DFT results

Task: estimate the evGW@r2SCAN result for AlIn₃SbP₃ in Pmm2.
Answer: theoretical smallest direct gap 1.339 eV

Task: estimate the TM result for Ba₂As₂O₇ in Imma.
Answer: theoretical smallest direct gap 0.968 eV

Task: estimate the DSH result for InAl3P2Sb2 in Cm.
Answer: theoretical smallest direct gap 1.387 eV

Task: estimate the DD-r2SCANH result for AlB₄P₄Sb in I-4.
Answer: theoretical smallest direct gap 2.448 eV

Q: What does evGW0@r2SCAN give for Hg2Zn3S5 in R3m?
A: The theoretical smallest direct gap is 1.579 eV.

Q: What does HSE give for Ca₄NPTe in Cmcm (at the lattice parameters of Ca₄NAsTe)?
A: The theoretical smallest direct gap is 1.899 eV.

Q: What does HSE give for KTaN2 in I-42d?
A: The theoretical smallest direct gap is 3.689 eV.
As measured, KTaN2 (Pbca) has a band gap of 2.5 eV (powder, diffuse reflectance).

Q: What does HSE06+D3(BJ) give for ordered In₀.₅Ga₀.₅Te in P3m1?
A: The theoretical smallest direct gap is 0.897 eV.